According to hybrid DFT (HSE06), chalcostibite copper antimony disulfide (1.5 GPa) has a volume per atom of 20.4 Å³/atom. When CuSbS2 (Pnma) at ambient pressure is measured, the volume is 20.69 Å³/atom (diffraction).
At the DFT-PBEsol level, tetragonal Ni₂AuZn (P4/mmm, tetragonal) shows a min. optical phonon freq. at Γ (imag. as negative) of 120.3 1/cm.
According to DFT (r2SCAN), monoclinic ScIn₂SiTe₂ (C2/c, monoclinic) (1 GPa) has a lattice parameter along the a axis of 7.231 Å, a unit cell dimension b of 12.83 Å, a unit-cell parameter c of 7.111 Å, a ρ of 5.902 g/cc, a mean distance to the closest neighbouring atom of 2.820 Å and an average distance from the Te site to its 6 nearest neighbors of 3.082 Å.
At the DFT-PBEsol level, tetragonal ZnCdSi₂As₄ (I-4, tetragonal) shows a lattice parameter along the a axis of 5.732 Å, a unit-cell parameter c of 10.98 Å, a ρ of 4.910 g/cc and a mean distance to the closest neighbouring atom of 2.409 Å.